Simulation summary

r²SCAN predicts that Mg2Cd4S3Se3 (space group P3m1, No. 156) (6 GPa) has a ΔV/V0 of -8.504 %.
PBE+D3(BJ) gives the titanium molybdenum sulfide Ti3MoS8 (space group P-6m2, No. 187) a volume per atom of 18.0 Å³/atom.
GGA-PBEsol predicts that ordered Cd2Sn0.5Si0.5O4 (space group F-43m, No. 216) has an enthalpy of formation of -1.47 eV atom⁻¹.
PET-OMAD-S (machine-learned potential) predicts that ordered PdGe0.5Si0.5 (space group P21, No. 4) (+0.8% (001) biaxial strain) has a volume per atom of 14.8 Å³/atom.
r²SCAN gives Rb3TaO8 (space group I-42m) (-1.2% uniaxial strain along [100]) an E(ε) − E(0) of 0.582 meV atom⁻¹ and a uniaxial tensile stress (negative in compression) of -0.799 GPa.
LDA gives TiSiC2 (space group P3m1, No. 156) an average electron effective mass of 0.90 m0.
PBE+D3(BJ) predicts that ordered GaTe0.25Se0.5S0.25 (space group R3m, No. 160) (remark: without LO-TO splitting) has a top zone-centre optical mode of 310 cm^-1.
GFN1-xTB (tight binding) gives ordered Si0.5Ge0.5 (space group Cm, No. 8) (+3% equibiaxial strain in (001), other strain components zero) an E(ε) − E(0) of 21.51 meV atom⁻¹ and a mean in-plane stress σ∥ (positive = tensile) of 4.491 GPa.
SevenNet-l3i5 (machine-learned potential) predicts that intermetallic Li2HfTa (space group Pmm2, No. 25) has a lowest optical phonon frequency at Γ (imaginary shown as negative) of 52.91 cm^-1.
GGA-PBE gives Ga5P3As2 (space group R3m) an average electron effective mass of 0.09 m0.
GGA-PBE predicts that ScGaN2 (space group R-3m) has a volume per atom of 10.7 Å³/atom.
EAM (force field) predicts that intermetallic TiW4 (space group C2/m, No. 12) has a volume per atom of 16.2 Å³/atom.
PET-MAD-S 1.6 (machine-learned potential) predicts that β-quartz silicon dioxide (+1% (0001) biaxial strain) has an E(ε) − E(0) of 1.215 meV atom⁻¹ and a mean in-plane stress σ∥ (positive = tensile) of 1.427 GPa.
GGA-PBE predicts that Ta2NbCN2 (space group Cm) has a calculated band gap Eg of 0.00 eV.
GGA-PBEsol predicts that the titanium tin oxide TiSnO4 (space group Pnc2, No. 30) (-0.8% [010] uniaxial strain) has an E(ε) − E(0) of 0.346 meV atom⁻¹ and a uniaxial tensile stress (negative in compression) of -1.185 GPa.
r2SCAN+D3(BJ) predicts that ordered In0.25Ga0.75S (space group P3m1, No. 156) (remark: doubtful: it includes the strain energy of another functional's geometry) has an enthalpy of formation of -0.77 eV atom⁻¹.
MACE-MPA-0 (machine-learned potential) predicts that YLuSbBi (space group R3m) has a volume per atom of 30.0 Å³/atom.
PET-OMAD-S (machine-learned potential) predicts that HfTi3Si8 (space group Amm2) (remark: without LO-TO splitting) has a top zone-centre optical mode of 458 cm^-1.
revPBE gives the chromium iron arsenide Cr3FeAs4 (space group P2/m, No. 10) a total magnetic moment per atom of 1.03 μB/atom.
r2SCAN+D3(BJ) predicts that HfSnS2Se2 (space group P3m1) (-2.25% uniaxial strain along [11-20]) has an E(ε) − E(0) of 4.945 meV atom⁻¹ and a uniaxial tensile stress (negative in compression) of -2.938 GPa.
SCAN predicts that ordered Sn0.5Ge0.5Te (space group P4/mmm, No. 123) has a volume per atom of 28.9 Å³/atom.
r²SCAN predicts that alpha-lithia (-2% (111) biaxial strain) has an E(ε) − E(0) of 4.841 meV atom⁻¹ and a mean in-plane stress σ∥ (positive = tensile) of -4.724 GPa.
GGA-PBE gives KLiNb2O6 (space group R3m) (+0.8% biaxial strain in the (0001) plane) (remark: doubtful) a hole conductivity effective mass (directional harmonic mean) of 2.333 m0.
SevenNet-0 (machine-learned potential) predicts that lithium nickelate (space group P4/mmm, No. 123) has a lowest optical phonon frequency at Γ (imaginary shown as negative) of 154.8 cm^-1.
GGA-PBEsol gives LaSbFe2O6 (space group R32) a density of states within about 0.2 eV of the Fermi energy of 0.563 states/eV per atom, a spin polarization around the Fermi energy of -64.18 % and a largest local spin magnetic moment μ_spin of 2.622 μB.
PET-OMat-S (machine-learned potential) predicts that intermetallic Sc2Nb2AuAg (space group P1, No. 1) (P1-ordered) has an enthalpy of formation of -0.13 eV atom⁻¹.
GGA-PBEsol gives NiSi3P4 (space group I-42m) (at 2 GPa) a calculated direct band gap of 0.490 eV.
HSE06@PBE gives a two-dimensional (2D) nanosheet of SnSSe (+0.75% in-plane uniaxial strain perpendicular to the shortest lattice vector) (remark: doubtful) a valence band maximum below the vacuum level of 6.88 eV.
SevenNet-l3i5 (machine-learned potential) predicts that Ni2B (space group I4/mcm) has a volume per atom of 8.7 Å³/atom. Experiment gives it a volume of 8.82 Å³/atom (diffraction).
PET-OMAD-S (machine-learned potential) gives LaZnPO (space group P4/nmm, No. 129) (+0.5% (100) biaxial strain) a lowest optical phonon frequency at Γ (imaginary shown as negative) of 24.14 cm^-1.
GGA-PBE gives elemental silicon (space group R-3m, No. 166) (10 GPa) a ρ_calc of 3.110 g/cm³, a mean nearest-neighbor separation of 2.465 Å and a minimum distance from Si to any other atom of 2.465 Å. Experimentally, Si (Fd-3m) at ambient pressure has a density of 2.3 g/cm³ (bulk).
GGA-PBEsol gives GeSi2N4 (space group Pm, No. 6) (3 GPa) an average electron effective mass of 0.42 m0.